DFT-PBEsol run on (001) HfO4Ti surface [C2/m, #12], 14.4 Å film finished: EA = 3.60 eV
HSE06@PBE run on Ge4SSeTe2 [Pm, #6], two-dimensional structure, 1 layer finished: EA = 3.53 eV
DFT (LDA) run on rhombohedral MoS2, two-dimensional structure, 4 layers (remark: doubtful) finished: EA = 4.55 eV; vs experiment: MoS2 (P63/mmc): electron affinity = 4 eV
WC run on (10-10) Mg2S3Sn surface [P-3m1, #164], 6.6 Å film finished: EA = 3.56 eV
DFT-PBEsol run on (010) AsIn3P2 surface [Imm2, #44], 12.6 Å film finished: EA = 4.25 eV
rev-vdW-DF2 run on BN [Fmm2], sheet, 1 layer finished: EA = 1.60 eV; vs experiment: BN (cubic, F-43m): electron affinity = -0.3 eV
PBE0@PBE run on (10-10) alpha-GaN surface, 5.5 Å film finished: EA = 3.13 eV; vs experiment: electron affinity = 4.06 eV ((10-10) face, scanning tunnelling spectroscopy in vacuum)
vdW-DF run on PtS2Se2Sn [P2/m, #10], two-dimensional structure, 1 layer finished: EA = 4.85 eV
PBE+D3 run on chalcopyrite MgSiAs2 [I-42d], (110) surface, 12.6 Å film finished: EA = 4.26 eV
DFT-PBE run on (11-20) AlO3Y surface [R-3c, #167], 10.5 Å film finished: EA = 2.55 eV
DFT-r2SCAN run on (100) GaIn4Sb5 surface [Imm2, #44], 4.6 Å film finished: EA = 3.71 eV
PBE+D3(BJ) run on HfS4Zr [P2/m, #10], two-dimensional structure, 3 layers finished: EA = 5.36 eV
DFT-PBE run on Pd2S3Te, two-dimensional structure (remark: doubtful) finished: EA = 4.07 eV
HSE06@PBE run on (001) Be2Na2O3 surface [P21/c, #14], 7.4 Å film finished: EA = 1.44 eV
vdW-DF run on (100) SSeSn2 surface [Pmn21, #31], 6.2 Å film finished: EA = 4.28 eV
DFT-HSE06 run on HfSeTe, sheet finished: EA = 4.61 eV
DFT-PBE run on (101) GeS4Zn2 surface [I-42m, #121], 14.0 Å film finished: EA = 3.63 eV
revPBE run on low cristobalite (O2Si), (001) surface, 8.9 Å film finished: EA = 4.02 eV; vs experiment: O2Si (phase not stated): electron affinity = 0.9 eV
DFT (LDA) run on SeTeW [Imm2, #44], two-dimensional structure, 2 layers finished: EA = 3.96 eV
HSE06@PBE run on BaSrF2Cl2 [Imma], (110) surface, 8.6 Å film finished: EA = 1.14 eV
DFT-HSE06 run on BiSbSeTe2, neutral Te vacancy (next to 3 Sb) in a sheet, 35-atom cell (remark: doubtful) finished: EA = 4.18 eV
DFT-PBEsol run on (100) BaFLiTe surface [P4/nmm, #129], 4.5 Å film finished: EA = 2.63 eV
DFT (LDA) run on Bi2Te3 [R-3m, #166], two-dimensional structure, 1 layer finished: EA = 4.65 eV; vs experiment: Bi2Te3 (R-3m): electron affinity = 5.2 eV
DFT-HSE06 run on (11-20) LaLuO3 surface [P3m1, #156], 3.8 Å film finished: EA = 1.37 eV
DFT-HSE06 run on rock-salt SnSe [Fm-3m], (001) surface, 9.1 Å film finished: EA = 3.71 eV; vs experiment: SnSe (orthorhombic (GeS-type, Pnma)): electron affinity = 4.03 eV ((100) face, photoemission plus optical absorption)
HSE06@PBE run on (11-20) CuPt-ordered AsGa2P surface, 6.0 Å film finished: EA = 4.58 eV
RPBE run on Mg2LaTaO6 [R-3], (11-20) surface, 5.6 Å film finished: EA = 1.96 eV
DFT-PBE run on (100) Ag2Cl5Na3 surface [C2/m, #12], 22.9 Å film finished: EA = 4.30 eV
DFT (LDA) run on 2H-WSSe [P63mc], sheet, 2 layers (remark: doubtful) finished: EA = 4.86 eV
PW91 run on (010) As2In3P surface [Imm2, #44], 12.8 Å film finished: EA = 4.04 eV
DFT-PBE run on (0001) rhombohedral Bi surface, 3.9 Å film finished: EA = 3.81 eV
DFT (LDA) run on HfSSe [P3m1, #156], two-dimensional structure, 1 layer finished: EA = 5.26 eV